MACE-MPA-0 (machine-learned potential) gives ordered GeZr0.5Ti0.5O3 [P4mm, #99] an E − E(Pmm2) of -6.46 meV/atom. DFT (PBEsol) predicts that Mn3Na2P2Cl2 [C2/c, #15] has a net magnetic moment μ of 0.9 μB/atom. DFT-LDA gives ZnPbSe2 [R-3m, #166] an elastic stiffness c33 of 109.9 GPa, an elastic stiffness c44 of 34.34 GPa, a VRH Poisson's ratio of 0.330, a polycrystalline P-wave velocity of 3.673 km/s, a shear sound speed (polycrystalline) of 1.850 km/s and a Debye temperature from elastic wave velocities of 219.7 K. DFT-LDA gives tetrabromogermane [P-43m, #215] (+1.5% biaxial strain in the (001) plane) a cell volume per atom of 32 A^3/atom. When unstrained GeBr4 (P21/c) is measured, the volume is 34.68 Å³/atom (93 K, diffraction). r2SCAN meta-GGA gives a sheet of In5GaSe6 (remark: doubtful) a conduction band minimum below the vacuum level of 4.3 eV. r2SCAN meta-GGA predicts that ordered Mg0.5Zn0.5O [C2/m, #12] (+3% biaxial strain in the (001) plane, other dimensions held) has a m_e* of 0.27 m_e. r²SCAN+D4 predicts that ordered HgSe0.8Te0.2 [I-4m2, #119] has a cell volume per atom of 30 A^3/atom. GFN1-xTB (tight binding) gives TaW3S4Se4 [P3m1] a cell volume per atom of 18 A^3/atom. DFT (PBEsol) predicts that HfW3Mo2N6 [P-3m1] (-1% biaxial strain in the (0001) plane) has a cell volume per atom of 10 A^3/atom. DFT (PBE) gives α-trisilicon tetranitride (+0.5% biaxial strain in the (0001) plane) a strain perpendicular to the (0001) plane of -0.267 %. SevenNet-l3i5 (machine-learned potential) predicts that ordered PbTi0.5Zr0.5O3 [P4/mcc, #124] has a formation energy of -2.3 eV atom⁻¹. DFT (PBE) predicts that Bi3SbSeTe5 [Cm, #8] has a calculated smallest direct gap of 0.408 eV. HSE06 hybrid DFT gives ordered Zr0.5Ti0.5Se2 [I-4m2, #119] a calculated band-gap energy of 0.0 eV. vdW-DF-cx predicts that Al3N2P [P3m1] has a mean density of states in a window of roughly ±0.2 eV centred on E_F of 0.122 states/eV per atom. DFT (PBE) gives Ni7Pt2Fe3 [Pmmm, #47] a density of 11.13 g/cm3, an avg. NN distance r_NN of 2.539 angstrom, a cell length a of 3.642 angstrom, a unit-cell parameter b of 3.648 angstrom, a c-axis lattice parameter of 10.88 angstrom and a mean Pt-site bond distance (CN = 12) of 2.596 angstrom. DFT (PBEsol) gives CsYGa4H4 [P2/m] a cell volume per atom of 16 A^3/atom.